DFT results

Task: estimate the GGA-PBE result for PbS₆Zn₅ (P3m1, #156).
Answer: direction-averaged hole mass mh (harmonic mean) 0.556 m_0

Q: What does DFT-LDA give for 3R-WS2 (R3m) (-2.25% biaxial strain in the (0001) plane)?
A: The direction-averaged hole mass mh (harmonic mean) is 0.732 m_0.
Experimentally, WS2 (single layer, P63/mmc) has a hole mass of 0.39 m_e (monolayer, film, 300 K, parabolic fit of ARPES bands).

Task: estimate the GGA-PBEsol result for hexagonal LiO (P6₃/mmc, #194) (+1% uniaxial strain along [11-20]) (remark: doubtful).
Answer: direction-averaged hole mass mh (harmonic mean) 2.653 m_0

Q: What does PW91 give for Hg2ZnSe3 (C2)?
A: The direction-averaged hole mass mh (harmonic mean) is 0.652 m_0.

Q: What does GGA-PBEsol give for Ba3Ti2SnO9 (Cmm2) (remark: doubtful)?
A: The direction-averaged hole mass mh (harmonic mean) is 1.095 m_0.

Q: What does DFT-LDA give for SiAs2O7 (P63/m) (remark: doubtful)?
A: The direction-averaged hole mass mh (harmonic mean) is 3.258 m_0.

Q: What does GGA-PBEsol give for InN₆Sc₄Y (C2/m, #12) (+2.4% biaxial strain in the (001) plane)?
A: The direction-averaged hole mass mh (harmonic mean) is 0.462 m_0, the E_strained − E_unstrained is 17.63 meV per atom and the average in-plane normal stress (+ tensile, − compressive) is 9.664 GPa.

Task: estimate the GGA-PBE result for O₇ScSi₂Y (C2, #5) (+0.75% biaxial strain in the (001) plane) (remark: doubtful).
Answer: direction-averaged hole mass mh (harmonic mean) 2.342 m_0

Task: estimate the PBEsol+D3(BJ) result for InBr3 (R-3c).
Answer: direction-averaged hole mass mh (harmonic mean) 0.630 m_0

Q: What does GGA-PBE give for H₈Li₃N₄Na (C2, #5)?
A: The direction-averaged hole mass mh (harmonic mean) is 2.865 m_0.

Q: What does GFN1-xTB (tight binding) give for β-N₄Si₃ (+1% biaxial strain in the (0001) plane, other dimensions held)?
A: The direction-averaged hole mass mh (harmonic mean) is 1.741 m_0, the E_strained − E_unstrained is 3.340 meV per atom and the average in-plane normal stress (+ tensile, − compressive) is 4.616 GPa.

Q: What does r²SCAN give for GeO₆Si₂ (C222, #21) (at 3 GPa) (remark: doubtful)?
A: The direction-averaged hole mass mh (harmonic mean) is 2.843 m_0.

Q: What does GGA-PBEsol give for ScBi2FeO6 (R3) (+1% biaxial strain in the (0001) plane) (remark: not the ground state; doubtful)?
A: The direction-averaged hole mass mh (harmonic mean) is 3.320 m_0.

Q: What does GGA-PBEsol give for BaCaTi2O6 (Imm2) (-2% biaxial strain in the (001) plane) (remark: doubtful)?
A: The direction-averaged hole mass mh (harmonic mean) is 1.538 m_0.

Task: estimate the WC result for rhombohedral BaO₃Ti (+3% biaxial strain in the (0001) plane, other dimensions held) (remark: doubtful: the result may have an error that comes from the set-up or the analysis).
Answer: direction-averaged hole mass mh (harmonic mean) 1.360 m_0

Q: What does GLLB-SC give for CdF₄Sn (R3̄m, #166)?
A: The direction-averaged hole mass mh (harmonic mean) is 2.829 m_0.

Task: estimate the GGA-PBEsol result for Br₃Ca₂Cl (Pm, #6) (+1.2% uniaxial strain along [001]) (remark: doubtful).
Answer: direction-averaged hole mass mh (harmonic mean) 1.543 m_0

Task: estimate the r²SCAN result for delafossite CuInO2 (R-3m) (+1% biaxial strain in the (10-10) plane) (remark: doubtful).
Answer: direction-averaged hole mass mh (harmonic mean) 2.281 m_0

Task: estimate the AM05 result for HfSiO4 (P-6m2) (-4.5% biaxial strain in the (0001) plane, other dimensions held).
Answer: direction-averaged hole mass mh (harmonic mean) 1.882 m_0

Q: What does GGA-PBEsol give for HfO₄Zr (P4̄m2, #115) (remark: doubtful)?
A: The direction-averaged hole mass mh (harmonic mean) is 1.661 m_0.

Task: estimate the r²SCAN result for RbAlPBr (Cc) (+1.5% biaxial strain in the (100) plane, other dimensions held) (remark: doubtful).
Answer: direction-averaged hole mass mh (harmonic mean) 2.344 m_0

Task: estimate the r²SCAN result for Li8TiO6 (R-3).
Answer: direction-averaged hole mass mh (harmonic mean) 1.251 m_0

Task: estimate the GGA-PBEsol result for YScAl2N4 (Pmm2).
Answer: direction-averaged hole mass mh (harmonic mean) 0.419 m_0

Q: What does PBEsol+U give for AsFeI (Pmn2₁, #31)?
A: The direction-averaged hole mass mh (harmonic mean) is 0.461 m_0, the G_Hill is 65.09 GPa, the Young's modulus E in the Hill approximation is 155.4 GPa, the Poisson's ratio (Hill) is 0.194 and the longitudinal sound speed in the polycrystalline material is 4.777 km s⁻¹.